Computed values

Laves phase RbBi₂; LDA (remark: doubtful); density of states within about 0.2 eV of the Fermi level 0.667 states/eV per atom
LaScO₃ (P3m1); LDA (remark: without LO-TO splitting); highest zone-center phonon frequency 591 cm⁻¹
Fe₂GaB₂ (Cmmm); r2SCAN; net magnetic moment 0.61 μB per atom
Ti₂AuCuSi₄ (P4̄m2), at 10 GPa; optB86b-vdW; density of states within about 0.2 eV of the Fermi level 0.437 states/eV per atom
hexagonal CsMgCl₃; PBE; calculated band gap 5.11 eV [measured: band gap = 8.5 eV]
PbCdI₄ (P3m1); LDA; lowest optical phonon at the zone centre (negative if imaginary) 16.21 cm⁻¹
EuCdZnP₂ (P3m1); LDA; largest spin moment on one atom 6.980 μB
Cu2MnGaSe4 (I-4), +1% uniaxial strain along [001], other dimensions held; PBEsol; mean distance to the nearest neighbour 2.397 Å; shortest distance from Ga to its first shell of neighbours 2.435 Å; longest distance from Ga to its first shell of neighbours 2.435 Å
FeNiAgPb (P4mm); PBEsol; net magnetic moment 0.77 μB per atom
NaF₂H (R3̄m); PBE; volume 12.6 Å³ per atom [measured: volume = 11.98 Å³/atom (diffraction)]
B2CTe (P3m1); LDA; bulk modulus 81 GPa
CsAsF₆ (R3̄); GLLB-SC; calculated smallest direct gap 9.109 eV
zinc-blende Si₀.₅Ge₀.₅; PET-OMat-S (machine-learned potential); volume 22.0 Å³ per atom
ordered Cd₀.₅Zn₀.₅S (P3m1), (112̄0)-plane biaxial strain: -1%; PBEsol; energy relative to the unstrained cell 1.655 meV/atom; mean in-plane stress, positive in tension -1.052 GPa
CsBSe₃ (P2₁/c), under uniaxial strain of -1% in the [010] direction; PBEsol; longest distance from Cs to its first shell of neighbours 3.974 Å; mean transverse strain 0.358 %
ordered Zr₀.₅Hf₀.₅Si (P2₁/m); WC; formation energy -0.96 eV per atom
ZnSiN₂ (R3m); PBE+D4; volume 10.6 Å³ per atom
Pt₃SSe₅ (P3m1), +2% biaxial strain parallel to (0001), zero out-of-plane strain; PBE+D3(BJ); mean distance to the nearest neighbour 2.524 Å; shortest distance from Se to its first shell of neighbours 2.530 Å; longest distance from Se to its first shell of neighbours 2.541 Å
NbWS2Se2 (P-6m2); LDA+SOC; density of states within about 0.2 eV of the Fermi level 0.481 states/eV per atom
BaCaC₂O₆ (R3̄m); PBEsol; elastic constant C13 43.40 GPa; elastic constant C33 76.15 GPa; elastic constant C44 9.77 GPa; Poisson's ratio (Hill average) 0.357; longitudinal speed of sound in a polycrystal 5.108 km/s; transverse speed of sound in a polycrystal 2.408 km/s
TiCo (Pm3̄m); revTPSS (remark: doubtful); spin polarisation near the Fermi level 64.36 %
Mg₂ZnO₃ (P3̄m1), +2% biaxial strain parallel to (0001), zero out-of-plane strain; PET-OMat-S (machine-learned potential); energy relative to the unstrained cell 8.994 meV/atom; mean in-plane stress, positive in tension 7.057 GPa
MoNi₃Ge₂Si₂ (Pm), keeping the CoNi₃Ge₂Si₂ lattice; PBE; density of states within about 0.2 eV of the Fermi level 0.493 states/eV per atom
SnC (P3m1); PBE; density of states within about 0.2 eV of the Fermi level 0.100 states/eV per atom